According to PBE, rock-salt ZrC (Fm-3m) (remark: without LO-TO splitting) has a highest optical phonon frequency at Γ of 416 cm^-1. Experimentally, it has a zone-centre TO phonon of 13 THz (zone-centre optical mode, TO and LO not distinguished). According to PBEsol, 3R-InAgO2 (remark: without LO-TO splitting) has a highest optical phonon frequency at Γ of 601 cm^-1. In experiments on it, the highest zone-centre phonon is 614 cm⁻¹ (3-layer polytype, powder, Raman). At the PBE+D3(BJ) level, Al4Te3 (R-3m) (remark: without LO-TO splitting) shows a highest optical phonon frequency at Γ of 289 cm^-1. According to MACE-MPA-0 (machine-learned potential), cubic double perovskite Ba2YNbO6 (remark: without LO-TO splitting) has a highest optical phonon frequency at Γ of 771 cm^-1. When it is measured, the highest zone-centre phonon is 806 cm⁻¹ (powder, Raman).